According to phonons alone in r2SCAN, at 300 K, TiSiAs in No. 129 (spin-orbit: if heavy) has an intrinsic (phonon-limited) resistivity ρe-ph at T = 300 K (r²SCAN plus SOC correction, if any) of 22.29 μΩ-cm and an electron MFP at 300 K (r²SCAN, incl. SOC correction if any) of 7.5 nm.
At the DFT (r2SCAN) level, Mo₃Mg₂SrO₁₂(011̄2) in No. 167 (remark: perhaps lowered by a distortion) shows an E_surf of 0.48 J/m2.
At the AMSET without the carriers' screening of phonons (r2SCAN's bands fitted to HSE06's, with spin-orbit coupling) level, W₂OsTe₄ in No. 2 (temperature: 600, bands: hse06, carriers: electrons, doping: 19) shows an AMSET-predicted Seebeck coefficient α at 600 K for 10¹⁹ cm⁻³ electron doping of -377 uV/K, a maximum n-type power factor at 600 K (AMSET) of 45.6 μW/(cm K²), a maximum n-type power factor along the best axis at 600 K (AMSET) of 66.9 μW/(cm K²), an n-type power factor anisotropy at 600 K (AMSET, best-axis peak over worst-axis value at the same doping) of 3.2 and a maximum n-type thermoelectric figure of merit at 600 K for an assumed κL of 1.68.
At the r2SCAN+rVV10 level, Ag₃LiSi₂O₆ in No. 12 shows a r2SCAN-BTE κl ∥ a at 300 K of 25.73 W/(m·K), a lattice thermal conductivity along the b axis at 300 K (BTE, r2SCAN) of 23.76 W/(m·K), a lattice thermal conductivity κL in the c direction at 300 K from the phonon BTE with the r2SCAN functional of 39.50 W/(m·K), a r2SCAN BTE mean free path Λ50 at 50% thermal conductivity accumulation at 300 K of 73.9 nm, an isotropic average of the lattice thermal conductivity tensor at 300 K without isotopic disorder (phonon Boltzmann equation, r2SCAN meta-GGA) of 30.39 W/(m·K) and a four-phonon scattering rate of heat-carrying phonons normalized to their total rate at 300 K (Boltzmann equation, r2SCAN functional) of 8.8 %.
According to DFT (r2SCAN), Y2Sc3Se5 in P3m1 has a cell volume per atom of 21.9 Å3/atom.
According to r2SCAN+U, FeBeSiO₄ in No. 148 has a shear modulus of 48 GPa and a Young's modulus of elasticity of 128 GPa.
According to DFT (r2SCAN), Bi₂SnAl₈KSb₇ in No. 160 has a magnetization M of 0.00 μ_B/atom.
At the hybrid DFT (HSE06) level, schafarzikite-type zinc antimonite shows a theoretical band gap of 3.70 eV.
According to r2SCAN+rVV10, Sn₃In₁₀Tl₂Te₁₉ in No. 5 has a crystal density of 5.89 g/cm³, an E_compound − E_competing phases of 25 meV per atom and a cohesion energy of 3.01 eV/atom.
According to MPB, on r2SCAN with the gap of HSE06, ZrOS in P213 has a minimum center-to-center spacing of two waveguides at a wavelength of 532 nm of 552 nm.
At the DFT (r2SCAN) level, RbCa2Y3In2Te8 in C2/m (temperature: 300) shows a lattice thermal conductivity κL in the c direction at 300 K from the phonon BTE with the r2SCAN functional of 1.22 W/(m·K).
At the r2SCAN+U level, VNb₂O₄ in No. 8 shows a theoretical minimum vertical gap between the valence and conduction bands of 1.18 eV.
According to r2SCAN+rVV10, CdAs2 in I4122 has a crystal density of 5.83 g/cm³ and a cohesion energy of 2.62 eV/atom. Experimentally, it has a density of 5.88 g/cm³ (tetragonal).
According to DFT (r2SCAN), SnTiO₄ in No. 35 (remark: without LO-TO splitting) has an ω_max(Γ) of 792 cm⁻¹.
According to DFT (r2SCAN), TiCrN₂ in No. 141 has a magnetization M of 0.56 μ_B/atom.
According to r2SCAN+rVV10, the (100) surface of MgGaSbSe in Pmm2 has an E_surf of 0.69 J/m2.
According to G0W0@r2SCAN, Li2GaGeO3N in Ama2 has an electron energy at the onset of rapid impact ionization from G0W0 of 12.7 eV, a theoretical G0W0 quasiparticle gap used in the ionisation rate calculation of 5.42 eV, a G0W0 onset of fast hole-initiated impact ionisation of 12.2 eV and an electron lifetime τ(Ec + 15 eV) from G_0W_0 of 3.03 fs.
According to Boltzmann equation in the hybrid HSE06, Lu₂BaO₄ in No. 63 has a relative coherence contribution to the lattice thermal conductivity at 300 K (HSE06) of 5.00 %, a lattice thermal conductivity anisotropy ratio κ_max/κ_min at 300 K (BTE, HSE06) of 1.65, a smallest principal value of the HSE06 BTE lattice thermal conductivity tensor at 300 K of 5.62 W/(m·K), a mean phonon Γ/ω (HSE06, 300 K) of 2.5 % and an average lattice thermal conductivity at 300 K from the Boltzmann transport equation (HSE06) of 6.95 W/(m·K).
According to r2SCAN+U, Rh₂Cr₃O₁₂ in No. 14 has a cell volume per atom of 13.8 Å3/atom.
According to DFT (PBEsol), rhombohedral barium titanium oxide in No. 160 has a crystal density of 6.10 g/cm³ and an E_compound − E_competing phases of -44 meV per atom. Measurements on BaTiO3 (phase not stated) find a density of 5.9 g/cm³ (described as isotropic).
According to DFT (r2SCAN), Al2Ti2SnGeSiO13 in P3 has a hydrostatic piezoelectric coefficient dh of 0.7 pC/N, a minimum principal strain per unit electric field along the polar axis of -0.1 pC/N, a highest piezoelectric charge constant in shear of 1.2 pC/N and a largest squared coupling factor of the thickness-shear mode of 0.1 %.
According to HSEsol, of the electrons alone, at long wavelengths, layered perovskite Ti₂Ca₃O₇ has an index of refraction (n) of 2.112 and a birefringence of 0.027. Experiment gives it a refractive index of 2.22 (at 589 nm, greatest principal value, annealed at 1200 C).
According to DFT (r2SCAN), PtSrSb in No. 187 has a difference in reflectivity between polarization directions at a wavelength of 633 nm of 41 points, an avg. imaginary dielectric constant from band-to-band transitions (800–2500 nm) of 8.9, an average C_abs/V of a small sphere in water (λ = 700–1350 nm) of 5.5 μm² per μm³ and an average C_abs/V of a small sphere in water (λ = 400–700 nm) of 23.0 μm² per μm³.
According to r2SCAN+rVV10, CeBa₃Se₇ in No. 44 has a shear modulus of 20 GPa and a Young's modulus of elasticity of 52 GPa.
At the HSEsol level, MnTlBr₃ in No. 62 shows a theoretical band gap of 4.19 eV.
According to hybrid DFT (HSE06), HgTe₅ in No. 154 has a theoretical minimum vertical gap between the valence and conduction bands of 1.31 eV.
At the Boltzmann equation in r2SCAN+U level, stranskiite (CuZn₂As₂O₈) (remark: without scattering by spins) shows a κL,max/κL,min at 300 K from the r²SCAN+U phonon BTE of 2.05, a r2SCAN+U BTE phonon thermal conductivity κph in the direction of poorest heat conduction at 300 K of 3.70 W/(m·K) and a Tr(κph)/3 at 300 K from the phonon Boltzmann equation at the r2SCAN+U level of 5.80 W/(m·K).
At the DFT (r2SCAN) level, MgAg₂GeS₄ in No. 7 shows a shear modulus of 16 GPa and a Young's modulus of elasticity of 45 GPa.
According to DFT (r2SCAN), B1 zinc(II) oxide has a r2SCAN-BTE κl ∥ a at 300 K of 10.15 W/(m·K), a lattice thermal conductivity along the b axis at 300 K (BTE, r2SCAN) of 10.15 W/(m·K), a lattice thermal conductivity κL in the c direction at 300 K from the phonon BTE with the r2SCAN functional of 10.15 W/(m·K), a r2SCAN BTE mean free path Λ50 at 50% thermal conductivity accumulation at 300 K of 28.7 nm, an isotropic average of the lattice thermal conductivity tensor at 300 K without isotopic disorder (phonon Boltzmann equation, r2SCAN meta-GGA) of 10.30 W/(m·K) and a four-phonon scattering rate of heat-carrying phonons normalized to their total rate at 300 K (Boltzmann equation, r2SCAN functional) of 19.5 %. Measurements on ZnO (P63mc) find a thermal conductivity of 55 W/(m K) (along c, 295 K, time-domain thermoreflectance). Measurements on ZnO (wurtzite, P63mc) find a thermal conductivity of 60 W/(m K) (in the basal plane).
At the DFT (r2SCAN) level, Cu₂SiSe₃ in No. 9 shows a magnetization M of 0.00 μ_B/atom.
At the DFT (r2SCAN) level, RbAsOF₂(101) in No. 19 shows an E_surf of 0.19 J/m2.
According to r2SCANh, HfLiKO₃ in No. 63 has an εs of 12.4.